Computed values

| Compound | Symmetry | Case | observed | Theory | Remark | Result |
|---|---|---|---|---|---|---|
| Ti2N2ClBr | Pmm2 | nanosheet, 1 layer | - | r2SCAN+rVV10 | - | formation energy -1.78 eV per atom |
| GeSi2N4 | Cc | neutral vacant nitrogen site (Va_N) (site 4 of 4), 28-atom cell | - | WC | - | net spin moment of the cell 1 μB; largest spin moment on one atom 0.199 μB |
| indium monosulfide | - | nanosheet | - | HSEsol | - | electron affinity 4.19 eV |
| Ga6AsP2Sb3 | P31m | - | - | PBE | - | density of states within about 0.4 eV of the Fermi level 0.071 states/eV per atom; energy of mixing from Ga2AsSb and Ga2PSb in the P3m1 structure -1.328 meV/atom |
| Nb8C5N | Cmmm | - | - | PET-OMAD-S (machine-learned potential) | - | transverse speed of sound in a polycrystal 4.119 km/s; elastic Debye temperature 592.2 K |
| WMoGeSi3 | Amm2 | (010) surface, 6.9 Å film | - | PBE | - | density of states within about 0.2 eV of the Fermi level 0.668 states/eV per atom |
| WTaTi2N2 | P4mm | neutral antisite tungsten on the titanium sublattice (W_Ti) (site 1 of 2), 24-atom cell | - | PBEsol | - | largest shift of a host atom 0.055 Å |
| NiLaBN | P4/nmm | - | volume = 13.29 Å³/atom (diffraction) | PET-OMat-S (machine-learned potential) | - | volume 13.1 Å³ per atom |
| Heusler SnFe2Ti | Fm-3m | neutral antisite tin on the titanium sublattice (Sn_Ti), 32-atom cell | - | r2SCAN | - | mean outward shift of the defect site's first shell of neighbours 0.016 Å; largest shift of a host atom 0.041 Å |
| Cd3MgO4 | Cmc2_1 | - | - | r2SCAN | - | formation energy -1.61 eV per atom |
| 3R-tungsten disulphide | R3m | nanosheet, 4 layers | WS2 (R3m): band gap = 2.38 eV (nanostructure, 1 layer, 295 K, scanning tunnelling spectroscopy) | LDA | - | calculated band gap 0.95 eV |
| In2AlPAs2 | Cm | (010) surface, 6.2 Å film | - | PBE+D3(BJ) | - | calculated band gap 0.45 eV |
| rhombohedral yttrium oxyfluoride | - | (0001) facet, 12.5 Å film | bulk YOF (R-3m): band gap = 7.2 eV (powder) | HSE06@PBE | - | calculated smallest direct gap 6.572 eV |
| OsMo | P-6m2 | (11-20) facet, 6.9 Å film | - | PBEsol | - | mean distance to the nearest neighbour 2.577 Å; distance between the film's outermost nuclei 5.388 Å; shortest distance between two atoms 2.551 Å |
| MnP-type nickel monosilicide | - | (100) facet, 10.2 Å film | - | PBE | - | surface energy 2.24 J/m² |
| Ti2HfSrBa2O9 | P3m1 | neutral native strontium interstitial (Sr_i), 30-atom cell, from the pure elements | - | MACE-MPA-0 (machine-learned potential) | - | formation energy 4.61 eV |
| tetragonal germania | - | (100) facet, 8.9 Å film | - | PBEsol | - | ionization potential 8.41 eV |
| Ga3InSb3As | Amm2 | neutral vacant gallium site (Va_Ga) (next to 2 As and 2 Sb), 32-atom cell, from the pure elements | - | PBE | - | formation energy 1.90 eV |
| TaBaS3 | P6_3/mmc | (10-10) facet, 11.7 Å film | - | PBEsol | - | mean distance to the nearest neighbour 2.614 Å; distance between the film's outermost nuclei 10.01 Å; shortest distance between two atoms 2.450 Å |
| lanthanum silver oxysulfide | P4/nmm | - | volume = 18.53 Å³/atom (diffraction) | r2SCAN | - | volume 18.8 Å³ per atom |
| ZrGeSi4N8 | Pm | - | - | PBE | - | volume 12.0 Å³ per atom |
| VNb2CN2 | I4/mmm | neutral vacant carbon site (Va_C), 30-atom cell, from the pure elements | - | r2SCAN | - | formation energy 0.15 eV |
| HfZrP2Cl2 | Pm | - | - | PBE+D3(BJ) | doubtful | hole mass (harmonic mean over directions) 1.430 m_e |
| SnAg3 | Pmmn | - | - | PBE | - | density of states within about 0.2 eV of the Fermi level 0.276 states/eV per atom |
| Sc2Ge2Te5 | P-3m1 | Ca substituting for Sc, 1 in 8 | - | PET-OMat-S (machine-learned potential) | doubtful: it includes the strain energy of another functional's geometry | substitution energy 0.01 eV |
| HZO | P2_1/m | (010) facet, 7.2 Å film | - | PBE | - | electron affinity 2.31 eV |
| SD-Li2PNO2 | - | carbon replacing nitrogen (C_N), 25% C | - | AM05 | - | net spin moment of the cell 1 μB; largest spin moment on one atom 0.656 μB |
| Ru3CoNi4 | P2/m | - | - | PBEsol | - | density of states within about 0.4 eV of the Fermi level 1.416 states/eV per atom; spin polarisation near the Fermi level -17.30 %; largest spin moment on one atom 1.748 μB |
| HgCd2Te3 | I-4m2 | bismuth replacing tellurium (Bi_Te) (next to 4 Cd), 1 in 15 | - | PBEsol | - | lattice constant a 4.604 Å; lattice constant c 19.47 Å; mean distance from the doped site to its 4 nearest neighbours 2.811 Å; change in volume per atom 0.273 % |
| beta-germanium(IV) nitride | P6_3/m | - | - | PET-MAD-S 1.6+D3(BJ) (machine-learned potential) | - | volume 12.2 Å³ per atom |
| TaHfTe4 | P-3m1 | - | - | r2SCAN+D3(BJ) | - | lattice constant a 3.829 Å; lattice constant c 13.57 Å |
| FeSr2O3Cl | P4/nmm | (100) facet, 7.7 Å film | - | HSEsol | not the ground state | net magnetic moment 0.71 μB per atom |